orthorhombic ScPb2NbO6 (Amm2, orthorhombic), biaxially strained by -2% in the (001) plane by LAK -> computed smallest direct gap 3.255 eV [measured: unstrained ScPb2NbO6 (alloy, Pm-3m): band gap = 3.2 eV (optical absorption edge)]